Task: estimate the PBEsol result for rhombohedral zinc cyanamide [R-3m].
Answer: atomic volume 10.5 Å^3/atom
Experiment gives ZnCN2 (I-42d) a volume of 13.16 Å³/atom (293 K, diffraction).

Q: What does r²SCAN give for zinc-blende ZnS [F-43m]?
A: The atomic volume is 19.6 Å^3/atom.
In experiments on it, the volume is 19.84 Å³/atom (diffraction).

Task: estimate the PBEsol result for cubic Ti6SnPb [F4_132] (m/n superlattice, m = 2, n = 2).
Answer: atomic volume 17.6 Å^3/atom

Task: estimate the PET-OMAD-S (machine-learned potential) result for tetragonal La2Pt2CuAuZn4 [P-4m2] (m/n superlattice, m = 1, n = 1) (remark: doubtful: it relaxed to a cell whose proportions differ from the given one's by over 8%).
Answer: atomic volume 18.8 Å^3/atom

Q: What does PBEsol give for monoclinic Ba2ZrPbO6 [C2/m]?
A: The atomic volume is 15.0 Å^3/atom.

Q: What does PET-MAD-S 1.6 (machine-learned potential) give for cubic Ta3Pt [Pm-3n]?
A: The atomic volume is 17.1 Å^3/atom.

Task: estimate the PBEsol result for Nb5RuGe2 [P-4m2].
Answer: atomic volume 16.0 Å^3/atom

Q: What does PBEsol give for SrLiCuO2 [Imma] (1 + 1 superlattice)?
A: The atomic volume is 13.9 Å^3/atom.

Task: estimate the AM05 result for cubic perovskite calcium zirconate.
Answer: atomic volume 13.9 Å^3/atom
Experimentally, it has a volume of 12.99 Å³/atom (diffraction).

Q: What does r²SCAN give for tetragonal AuAlZn [P4/nmm] (m/n superlattice, m = 1, n = 1)?
A: The atomic volume is 18.1 Å^3/atom.

Task: estimate the MACE-MPA-0 (machine-learned potential) result for tetragonal B2AsP [P-4m2] (m/n superlattice, m = 2, n = 2).
Answer: atomic volume 12.7 Å^3/atom

Task: estimate the PBEsol result for tetragonal MnIr2Co [P4/mmm].
Answer: atomic volume 12.4 Å^3/atom